LaNb7O19 (P321): calculated and measured properties

Volume: expt.: 12.58 Å³/atom (diffraction) | calculated: HSE 12.47 Å³/atom; r2SCAN+rVV10 12.52 Å³/atom; r2SCANh 12.51 Å³/atom; r²SCAN 12.62 Å³/atom